Simulation summary

BiRhSe (P2_13); r2SCAN+rVV10; static relative permittivity: 34.8
ScTc3C (Pm-3m), wavelength: 633, thickness: 10; DFT (PBEsol); b* value: -10; CIE 1976 a,b chroma: 10; solar absorption efficiency of a flat surface: 42 %; visible light transmittance of a film 10 nm thick: 22 %; width of the spectral range with hyperbolic behavior: 0.00 eV; variation of reflectance R with polarisation at 633 nm: 0 points
CuC4N3 (Pmn2_1); r2SCAN+D4; formation energy from the elements: 0.47 eV atom⁻¹
Pt3SiH3 (P-3m1); DFT (PBEsol); density: 14.48 g/cc; electronic density of states at the Fermi level N(EF): 0.53 per eV per atom
LiVWO6 (R3), start: r²SCAN; GW (G₀W₀@r2SCAN); calculated band gap: 4.08 eV
Sr3PbSe2S2 (I4/mmm); DD-r2SCANH with spin-orbit coupling; calculated band gap: 1.65 eV
sulvanite-type copper tantalum telluride; HSE06 hybrid DFT; formation energy from the elements: -0.40 eV atom⁻¹
CuCrO2 (cuprous chromite) (R-3m); r2SCAN+U; electron effective mass m*: 1.13 m_e
RbBiF6 (rubidium hexafluorobismuthate) (R-3); r2SCAN meta-GGA (remark: without LO-TO splitting); ω_max(Γ): 552 1/cm
Rb2AgBiBr6 (Fm-3m); r2SCAN+rVV10; electron density-of-states effective mass: 0.75 m_e; lightest principal electron mass: 0.30 m_e; largest principal value of the conduction-band effective mass tensor: 0.30 m_e; CB to CB+1 separation ΔE at the CBM k-point: 2.34 eV; density of states effective mass of holes mdh: 1.04 m_e; hole effective mass in the lightest direction: 0.39 m_e
Yb3AuIn3Ge2 (P-62m); r2SCAN meta-GGA; calculated band gap: 0.00 eV [experimental value: band gap 0 eV (metallic, no gap)]
NbRuB3 (Cmcm); r2SCAN, from the optical spectrum; intraband plasma frequency: 4.27 eV
Rb2GeIBr3 (Cm); r2SCAN meta-GGA; static relative permittivity: 15.5
CsAlSi (P4/nmm); DFT (PBEsol); electron-phonon resistivity at 300 K: 62.3 micro-ohm cm
skutterudite Sn3Ir2Te3; r2SCAN+rVV10; volume: 25.7 Å3/atom
CsBaAu4 (P6/mmm); r2SCAN meta-GGA; phonon-limited resistivity at 300 K along the most conductive direction (r2SCAN): 16.28 micro-ohm cm; ratio of the largest to the smallest principal resistivity calculated with r2SCAN: 5.86; electrical resistivity due to phonon scattering at 77 K, calculated with Ziman's formula and the r2SCAN functional: 5.19 micro-ohm cm; temperature coefficient of resistivity (TCR) due to electron-phonon scattering at 300 K, calculated with r2SCAN: 0.34 % per K; electron mean free time in the Drude model at 300 K: 14.6 fs; ħω_p (r²SCAN): 3.87 eV
SrPtH (P6_3/mmc); r2SCAN+rVV10; density: 8.46 g/cc; cohesive energy Ec: 3.87 eV atom⁻¹
ThSbN (P4/nmm); r2SCAN+rVV10; volume: 22.9 Å3/atom
TlInS2 (thallium indium disulfide) (I4/mcm); HSE06+D3; calculated band gap: 1.29 eV [experimental value: TlInS2 (layered, C2/c): band gap 2.28 eV (fundamental absorption edge)]
Rb2C3O3 (P-62m); HSE06 hybrid DFT; calculated direct band gap: 3.99 eV
Sr8H8I5Br3 (P4mm); HSE06 hybrid DFT; calculated band gap: 4.21 eV
NaTlBi2S4 (P2/m); r2SCAN+rVV10, averaged at 300 K; direction-averaged hole mass: 0.16 m_e
Mg3Pd4Tl (Im-3m); r2SCAN meta-GGA; volume: 16.5 Å3/atom
CsZr2Se4 (P2_1/m); r2SCAN+rVV10; middle plasma frequency divided by the lowest: 10.0